Simulation summary

When Ag3PO4 (P-43n) is measured, the refractive index is 1.975 (powder, at 589 nm, grain immersion in index oils). Calculations on body-centered cubic Ag3PO4 with r2SCAN, of the electrons alone, at long wavelengths yield a refractive index of 2.025 and a birefringence of 0.000.